{"compound": "hexagonal SrSi4O9", "space_group": "P-6c2", "method": "rigid-ion Morse (force field)", "atomic volume [Å^3/atom]": 13}
{"compound": "trigonal LaYPd2Ga2", "space_group": "P-3m1", "method": "r²SCAN", "atomic volume [Å^3/atom]": 21}
{"compound": "orthorhombic CdZn3SeTe3", "space_group": "Amm2", "method": "Stillinger-Weber (force field)", "atomic volume [Å^3/atom]": 28}
{"compound": "hexagonal Zr4MgSiC2", "space_group": "P-6m2", "method": "r²SCAN", "atomic volume [Å^3/atom]": 18}
{"compound": "triclinic CdZrPbO5", "space_group": "P-1", "method": "r²SCAN", "atomic volume [Å^3/atom]": 14}
{"compound": "tetragonal Fr5CuO2Te", "space_group": "P4/mmm", "system": "biaxial ε∥ = -3%, (110) plane", "method": "HSE06", "atomic volume [Å^3/atom]": 39}
{"compound": "tetragonal Ti2Rh2SbAs", "space_group": "P-4m2", "method": "HSE06", "atomic volume [Å^3/atom]": 18}
{"compound": "rhombohedral SrIn2PbCl6", "space_group": "R3", "method": "r²SCAN", "atomic volume [Å^3/atom]": 34}
{"compound": "monoclinic Rb2NaRhI4Br2", "space_group": "C2/m", "method": "PET-MAD-S 1.6 (machine-learned potential)", "atomic volume [Å^3/atom]": 38}
{"compound": "rhombohedral MgSiS3", "space_group": "R-3", "method": "PBEsol+D3(BJ)", "atomic volume [Å^3/atom]": 17}
{"compound": "rhombohedral MgZnSe2", "space_group": "R-3m", "system": "biaxial ε∥ = -2%, (0001) plane", "method": "PBEsol", "atomic volume [Å^3/atom]": 19}
{"compound": "cubic BaF2", "space_group": "Fm-3m", "method": "HSE06", "atomic volume [Å^3/atom]": 20, "measured": "volume = 19.86 Å³/atom (diffraction)"}
{"compound": "orthorhombic Ti3SnO8", "space_group": "C222", "method": "r²SCAN", "atomic volume [Å^3/atom]": 12}
{"compound": "tetragonal In4Bi3Sb", "space_group": "I4mm", "method": "r²SCAN", "remark": "doubtful: it relaxed to a cell whose proportions differ from the given one's by over 8%", "atomic volume [Å^3/atom]": 31}
{"compound": "monoclinic Mg2Bi2O7", "space_group": "C2/m", "method": "MS2", "atomic volume [Å^3/atom]": 15}
{"compound": "monoclinic KAgZn3O4", "space_group": "Cm", "method": "LDA", "atomic volume [Å^3/atom]": 13}
{"compound": "cubic MgHf3N4", "space_group": "Pm-3m", "method": "GAM", "atomic volume [Å^3/atom]": 11}
{"compound": "trigonal MgSnSeO6", "space_group": "P312", "method": "LDA", "atomic volume [Å^3/atom]": 11}
{"compound": "TaW5Mo2", "space_group": "I4/mmm", "method": "r²SCAN+SOC", "atomic volume [Å^3/atom]": 16}
{"compound": "orthorhombic Al5P4As", "space_group": "Imm2", "method": "PBEsol+D3(BJ)", "atomic volume [Å^3/atom]": 20}
{"compound": "orthorhombic Sn3Pb2Si3", "space_group": "Amm2", "system": "at 2 gigapascals", "method": "PBEsol", "atomic volume [Å^3/atom]": 29}
{"compound": "half-Heusler TiPtGe", "space_group": "F-43m", "system": "+1.5% uniaxial strain along [110]", "method": "r²SCAN", "atomic volume [Å^3/atom]": 18}
{"compound": "orthorhombic Co4AlIn2Ge", "space_group": "Pmmm", "system": "biaxial ε∥ = +4.5%, (001) plane", "method": "GAM", "atomic volume [Å^3/atom]": 15}
{"compound": "tetragonal Cs2ZnF5", "space_group": "P4/mmm", "system": "biaxial ε∥ = +1%, (001) plane", "method": "r²SCAN+SOC", "atomic volume [Å^3/atom]": 22}